First-principles data

ScAsSSe3 [P1] by PBEsol => G_VRH 14.56 GPa, modulus of elasticity (Hill average) 36.45 GPa, isotropic Poisson ratio (VRH) 0.252, speed of sound (longitudinal, polycrystalline) 3.186 km/s, transverse elastic wave velocity in the polycrystal 1.835 km/s
monoclinic V4Pt [C2/m] by BEEF-vdW (remark: without LO-TO splitting) => highest optical phonon frequency at Γ 279 cm⁻¹
CaFe2Al3 [P4/mmm], on the lattice of CaRu2Al3 by r2SCAN => magnetic moment per atom 0.8 μB per atom
monoclinic hafnium molybdate [C2/c], under uniaxial strain of -1.5% in the [100] direction by PET-OMat-S (machine-learned potential) (remark: without LO-TO splitting) => highest optical phonon frequency at Γ 954 cm⁻¹
MgLa3Y2 [P4/mmm], +1.5% uniaxial strain along [110] by optB88-vdW => V/N 33 Å³ per atom
trigonal PtCuSb2 [P-3m1], cell parameters taken from NiCuSb2 by WC (remark: doubtful) => mean magnitude of the group velocity on the Fermi surface 8.231 10⁵ m/s
cubic RhAgCu4 [F-43m] by optB86b-vdW => V/N 13 Å³ per atom
In6PAs2Sb3 [P3m1] by PBEsol => frequency of the lowest Γ-point optical mode (negative values denote imaginary frequencies) 23.41 cm⁻¹, Tr(κ_L)/3 at 300 K 7.806 W m⁻¹ K⁻¹, lattice thermal conductivity perpendicular to the c axis at 300 K 8.625 W m⁻¹ K⁻¹, average κ_L at 300 K (isotopically pure) 7.829 W m⁻¹ K⁻¹
orthorhombic MnNi5 [Cmmm], cell parameters taken from TaNi5 by PBEsol (remark: without LO-TO splitting) => highest optical phonon frequency at Γ 254 cm⁻¹
monoclinic K2AcLaS4 [P2/m] by PBEsol => enthalpy of formation -1.9 eV atom⁻¹
orthorhombic K2PtS2 [Immm] by LDA => V/N 22 Å³ per atom; vs measured: volume = 23.82 Å³/atom (diffraction)
trigonal ScPbIO6 [P312] by HSE06 => frequency of the lowest Γ-point optical mode (negative values denote imaginary frequencies) 70.39 cm⁻¹
tetragonal CuHg2BS4 [I-4] by r2SCAN => calculated lowest direct band-gap energy E_dir 0.437 eV
zinc blende aluminum phosphide by PBEsol (remark: without LO-TO splitting) => highest optical phonon frequency at Γ 434 cm⁻¹; vs measured: zone-centre TO phonon = 54.5 meV (zincblende)
gamma-TaNO, -0.8% biaxial strain parallel to (001) by r2SCAN => V/N 13 Å³ per atom; vs measured: unstrained TaNO (C2/m): volume = 13.51 Å³/atom (diffraction)
monoclinic ZrTiW4Mo6 [C2/m] by optPBE-vdW => V/N 16 Å³ per atom
monoclinic Na4GaI3Cl2 [Cm] by PET-MAD-S 1.6 (machine-learned potential) => G_VRH 10.27 GPa, modulus of elasticity (Hill average) 26.06 GPa, frequency of the highest optical mode at Γ in the computed cell 174.2 cm⁻¹, mixing energy relative to Na4GaI5 and Na4GaCl5 in the C2/m structure 24.05 meV atom⁻¹, isotropic Poisson ratio (VRH) 0.269, speed of sound (longitudinal, polycrystalline) 3.068 km/s
epsilon-nickel nitride, +2.4% biaxial strain parallel to (10-10) by WC => density of electronic states g(E) within roughly 0.2 eV on either side of the Fermi level 0.628 states/eV per atom
orthorhombic LiGaSTe [I212121] by HISS => conduction-band effective mass 0.35 mₑ
rhombohedral In3Ga2As4Sb [R3m], +1% biaxial strain parallel to (0001) by MACE-MPA-0 (machine-learned potential) => frequency of the lowest Γ-point optical mode (negative values denote imaginary frequencies) 28.56 cm⁻¹
tetragonal AgScGeO4 [I-4] by MS1 => V/N 17 Å³ per atom
L21 TiCu2Al, under uniaxial strain of +3% in the [110] direction by HSE06 => V/N 14 Å³ per atom; vs measured: unstrained TiCu2Al (Fm-3m): volume = 13.66 Å³/atom (diffraction)
Y4CuAg3Sn2 [Cm] by r2SCAN => V/N 23 Å³ per atom
hexagonal K2Ag2SeTe [P-6m2] by HISS => conduction-band effective mass 0.17 mₑ
In2TiH6 [C2/m] by r2SCAN+rVV10 => volumetric mass density 4.995 g/cm³, average nearest-neighbor distance 1.880 angstrom, a 6.029 angstrom, b lattice parameter 6.879 angstrom, c-axis lattice parameter 4.981 angstrom, β angle of the conventional unit cell 114.1 °
monoclinic AlGa3GeAs2Se [Cm] by LDA (remark: doubtful: it includes the strain energy of another functional's geometry) => mixing energy relative to Ga4GeAs2Se and Al4GeAs2Se in the I-42m structure 1.421 meV atom⁻¹
As2Se3 [R-3m], +1.2% biaxial strain in the (0001) plane by r2SCAN+D3(BJ) => strain energy per atom 2.548 meV atom⁻¹, mean in-plane normal stress in the tension-positive convention 1.494 GPa
tetragonal MoCu4Al3 [P4/mmm], cell parameters taken from MoRu4Al3 by r2SCAN => density of electronic states g(E) within roughly 0.2 eV on either side of the Fermi level 0.446 states/eV per atom, spin polarisation in the vicinity of the Fermi level 39.75 %, maximum spin magnetic moment on a single atom 1.128 μB
tetragonal Mn3FeNi2 [P4/mmm], +3% biaxial strain parallel to (110) by r2SCAN => V/N 13 Å³ per atom
CsPt2Se3 [R-3m] by PET-OMat-S (machine-learned potential) => enthalpy of formation -0.7 eV atom⁻¹
Nb4Au [Fmmm] by MS-PBEl => V/N 18 Å³ per atom
corundum-type vanadium sesquioxide, -2.4% biaxial strain parallel to (10-10) by HSE06 => V/N 10 Å³ per atom; vs measured: unstrained V2O3 (R-3c): volume = 9.86 Å³/atom (diffraction)